In experiments on CuInSe2 (I-42d), the volume is 24.30 Å³/atom (293 K, diffraction). chalcopyrite CuInSe2 in I-42d was studied in DFT (PBE), where its volume equals 25.3 Å³/atom. TiHfCO in P4/mmm (on the lattice of TiHfCN) was studied in DFT (PBEsol), where its mean density of states in a window of roughly ±0.2 eV centred on E_F equals 0.396 states/eV per atom, its ⟨v_F⟩ equals 6.228 10⁵ m/s, its direction-averaged Drude plasma frequency equals 6.444 eV, its intraband plasma frequency ω_p (E ∥ ab) equals 6.821 eV, its intraband plasma frequency ω_p (E ∥ c) equals 5.613 eV and its ρ_0λ averaged over transport directions equals 8.103 10⁻¹⁶ Ω m². YInN2 in R-3m was studied in DFT (PBEsol) (remark: doubtful), where its static k value equals 45.0. As measured, SrSi (Cmcm) has a volume of 27.64 Å³/atom (diffraction). strontium silicide (SrSi) in Cmcm, No. 63 was studied in r2SCAN meta-GGA, where its volume equals 27.7 Å³/atom. Within WC, potassium lithium antimonide (KLi₂Sb) in Fm3̄m, No. 225 is found to have a m_h* (harmonic average over directions) of 0.232 m_0. In experiments on unstrained NaBr (Fm-3m), the volume is 26.64 Å³/atom (diffraction). Within DFT (PBEsol), rock salt NaBr (under biaxial strain of +1% in the (111) plane) is found to have a volume of 26.2 Å³/atom. Within DFT (PBEsol), Zn2STe in R3m (-0.5% uniaxial strain along [0001]) is found to have a lattice constant a of 4.049 Å, a c-axis length of 19.75 Å, a theoretical density of 5.159 g/cm³, an average nearest-neighbor distance of 2.395 Å, a shortest bond length from Zn to its first coordination sphere of 2.301 Å and a largest Zn–ligand distance in the first coordination shell of 2.619 Å. lithium antimonide (Li₃Sb) in Fm3̄m, No. 225 (under biaxial strain of -1.6% in the (001) plane) was studied in DFT (PBEsol), where its m_h* (harmonic average over directions) equals 0.275 m_0, its strain-induced change in total energy equals 1.233 meV atom⁻¹ and its mean in-plane normal stress in the tension-positive convention equals -0.722 GPa. L12 Pd₃Sc in Pm3̄m, No. 221 was studied in DFT-LDA, where its incompressibility equals 187 GPa. In experiments on HgIn2Te4 (I-4), the band gap is 0.86 eV. defect chalcopyrite HgIn2Te4 in I-4 was studied in HSE06@PBE, where its computed min. direct gap equals 1.156 eV. Within DFT (PBEsol), rhombohedral TiBaO₃ in R3m, No. 160 (-1.5% [0001] uniaxial strain) is found to have a lowest zone-center optical phonon frequency (negative if imaginary) of 152.8 cm-1. Within HSE06@PBE, NaSbF₆ in Fm3̄m, No. 225 is found to have a computed min. direct gap of 7.718 eV. titanium vanadium carbide (TiVC₂) in P4̄m2, No. 115 was studied in DFT (PBE) (remark: doubtful: it includes the strain energy of another functional's geometry), where its ΔE_f equals -0.08 eV per atom. Within DFT (PBEsol), scheelite-type BaWO4 in I41/a is found to have an isotropic shear modulus μ (Hill approximation) of 25.09 GPa, a Young's modulus E in the Hill approximation of 66.47 GPa, an elastic tensor component C11 of 98.06 GPa, an elastic tensor component C12 of 59.62 GPa and an elastic tensor component C13 of 44.00 GPa. Within r2SCAN meta-GGA, AlB2-type ScB₂ is found to have a mean density of states in a window of roughly ±0.4 eV centred on E_F of 0.264 states/eV per atom. scheelite-type HfSiO₄ in I4₁/a, No. 88 was studied in DFT (PBEsol), where its computed min. direct gap equals 5.018 eV. Experimentally, RbBr (Fm-3m) has a band gap of 7.2 eV. Within HSE06@PBE, rock salt RbBr in Fm3̄m, No. 225 is found to have a computed band-gap energy of 5.47 eV. Li3As in P63/mmc was studied in B3LYP, where its computed min. direct gap equals 3.177 eV. LiMgPdCd intermetallic in F4̄3m, No. 216 was studied in DFT (PBEsol) (remark: without LO-TO splitting), where its maximum zone-center phonon frequency (no LO-TO splitting) equals 352 cm-1. tetragonal Pt₂Si (at a pressure of 3 GPa) was studied in RPBE, where its mean density of states in a window of roughly ±0.2 eV centred on E_F equals 0.254 states/eV per atom and its ⟨v_F⟩ equals 10.40 10⁵ m/s. Measurements on NaInO2 (R-3m) find a band gap of 3.85 eV (powder, diffuse reflectance). Within AM05, sodium indium oxide (NaInO₂) in R3̄m, No. 166 is found to have a computed min. direct gap of 2.129 eV. As measured, BaI2 (Pnma) has a volume of 42.18 Å³/atom (diffraction). PbCl2-type BaI₂ was studied in DFT-LDA, where its volume equals 38.9 Å³/atom. Within DFT (PBE), rock salt RbF in Fm3̄m, No. 225 (at a pressure of 3 GPa) is found to have an electron effective mass of 0.47 m_0. Within r2SCAN meta-GGA, niobium zirconium nitride (NbZr₃N₄) in P4/mmm, No. 123 is found to have a ΔE_f of -1.73 eV per atom.